Measurements on LiNbO3 (R3c) find an electronic permittivity of 4.5 (single crystal, at 1060 nm, square of refractive index at 1.06 um). At the RPBE level, ferroelectric LiNbO3 [R3c] shows a clamped-ion dielectric permittivity ε(∞) of 5.03.
Experiment gives CuGaS2 (I-42d) an electronic permittivity of 6.15 (298 K). According to HSE06+D3, chalcopyrite CuGaS₂ has a clamped-ion dielectric permittivity ε(∞) of 6.36.
According to HSE06, Be2(BO3)(OH) [Pbca] has a clamped-ion dielectric permittivity ε(∞) of 2.48.
At the HSE06 level, lawrencite (FeCl2) [R-3m] (on the r2SCAN+U+rVV10 structure) (remark: on the structure from r²SCAN+U+rVV10) shows a clamped-ion dielectric permittivity ε(∞) of 3.34.
According to PBEsol+U, double perovskite Ba₂CoWO₆ (remark: on the crystal relaxed again in that, with a U of 3.32 eV on Co and 6.2 eV on W) has a clamped-ion dielectric permittivity ε(∞) of 5.30.
At the RPBE level, BaSO₄ [Pnma] shows a clamped-ion dielectric permittivity ε(∞) of 2.70.
According to HSE06, olivine LiMnPO₄ (at the r2SCAN-D3 optimized geometry) (remark: on the structure from r²SCAN+D3) has a clamped-ion dielectric permittivity ε(∞) of 2.81.
At the PBE level, rhombohedral perovskite PrAlO₃ shows a clamped-ion dielectric permittivity ε(∞) of 4.62.
In the lab, TbFeO3 (Pnma) shows an electronic permittivity of 4.79 (orthorhombic perovskite, single crystal, along b, 300 K, infrared reflectivity fit). According to revPBE, TbFeO₃ [Pnma] has a clamped-ion dielectric permittivity ε(∞) of 10.2.
When InI (Cmcm) is measured, the electronic permittivity is 7.7. At the r2SCAN+rVV10 level, InI [Cmcm] shows a clamped-ion dielectric permittivity ε(∞) of 9.18.
As measured, GeS (Pnma) has an electronic permittivity of 14.8 (along c). At the r2SCAN level, orthorhombic GeS (structure from r2SCAN with the rVV10 vdW correction) shows a clamped-ion dielectric permittivity ε(∞) of 10.6.
At the revPBE+D3 level, layered perovskite La₂Ti₂O₇ [P2₁] shows a clamped-ion dielectric permittivity ε(∞) of 5.60.